Calculated properties

- Cs2Ba2Cl3Br3 (P-4m2): HSE06@PBE computed band gap Eg 5.19 eV
- tetragonal ordered In₀.₅Al₀.₅N (No. 115), keeping the GaAlN₂ lattice: GW (G0W0 from PBE) computed band gap Eg 2.97 eV [experiment: In0.5Al0.5N (alloy, wurtzite, P63mc): optical gap = 2.56 eV (film, sputtered on sapphire, degenerate n-type 10^20-10^21 cm-3, Burstein-Moss shifted)]
- orthorhombic O₂Si (No. 46), (100) biaxial strain, ε∥ = +2.25%, ε⊥ = 0: DFT-PBE computed band gap Eg 5.59 eV [experiment: unstrained O2Si (quartz, P3121): band gap = 9.0 eV (approximate)]
- monoclinic CGePb₄ (No. 8): DFT-PBEsol computed band gap Eg 0.00 eV
- rhombohedral MgP₂Si (No. 166): revTPSS computed band gap Eg 0.00 eV [experiment: MgP2Si (chalcopyrite, I-42d): band gap = 2.03 eV (298 K, pseudodirect, E perpendicular to c, photoconductivity)]
- Sn5Ge (Cm), +3.6% biaxial strain in the (010) plane, other dimensions held: DFT-PBEsol computed band gap Eg 0.00 eV
- monoclinic Al₃As₂Ga₃Sb₄ (No. 8), biaxial ε∥ = -2.4%, (100) plane: DFT-PBE computed band gap Eg 0.19 eV
- TiNbCN (P3m1): LDA (VWN) computed band gap Eg 0.00 eV
- trigonal Cs₂I₆MnNi (No. 164), -2.4% axial strain in the [11̄00] direction: DFT-PBE computed band gap Eg 0.53 eV
- tetragonal AgCl₂Na (No. 123), biaxial ε∥ = +1.6%, (110) plane: GW (G0W0 from PBE) computed band gap Eg 2.93 eV
- Mn3Co3Sn2 (Amm2): DFT (LDA) computed band gap Eg 0.00 eV
- tetragonal Si₂Ta (No. 139): optB88-vdW computed band gap Eg 0.00 eV [experiment: Si2Ta (P6422): band gap = 0 eV (a metal, no gap)]
- ScCu2InO4 (C2/m), -0.75% uniaxial strain along [001]: DFT-PBEsol computed band gap Eg 1.16 eV
- YZnPO (R-3m), -1.6% biaxial strain in the (10-10) plane: DFT-PBEsol computed band gap Eg 1.06 eV
- Sr2GaSbO6 (Fm-3m): HSE06@PBE computed band gap Eg 2.80 eV [experiment: Sr2GaSbO6 (I4/m): band gap = 3.52 eV (powder, 295 K, diffuse reflectance)]
- cubic CaS (No. 225), keeping the CaSe lattice: r2SCAN+D3(BJ) computed band gap Eg 3.02 eV [experiment: unstrained CaS (NaCl type, Fm-3m): band gap = 4.43 eV (single crystal, 2 K, indirect, X conduction band to Gamma valence band)]
- LaPt (Cmcm), on the lattice of LaAu: PW91 computed band gap Eg 0.00 eV [experiment: unstrained LaPt (Cmcm): band gap = 0 eV (a metal, no gap)]
- monoclinic IrPtSi₂ (No. 11): DFT-r2SCAN computed band gap Eg 0.00 eV
- cubic ordered PbHf₀.₅Ti₀.₅O₃ (No. 225), biaxial ε∥ = +2.25%, (001) plane: DFT-PBE computed band gap Eg 2.25 eV
- rhombohedral ordered Ga₀.₅In₀.₅N (No. 166), biaxial ε∥ = -2.4%, (0001) plane: HSE06@PBE computed band gap Eg 1.81 eV [experiment: Ga0.5In0.5N (alloy, wurtzite, P63mc): band gap = 1.75 eV (film, 295 K, optical absorption)]
- rhombohedral ordered Ta₀.₅Nb₀.₅C (No. 166): LAK computed band gap Eg 0.00 eV
- hexagonal AlCu₄Si (No. 187), keeping the Ni₄AlSi lattice: LDA (VWN) computed band gap Eg 0.00 eV
- orthorhombic O₅Ta₂ (No. 65), initialized in the P2/m phase: PBE0@PBE computed band gap Eg 4.63 eV [experiment: O5Ta2 (phase not stated): band gap = 4.2 eV (300 K)]
- monoclinic AgInSn (No. 8), biaxial ε∥ = -2%, (010) plane: RPBE computed band gap Eg 0.00 eV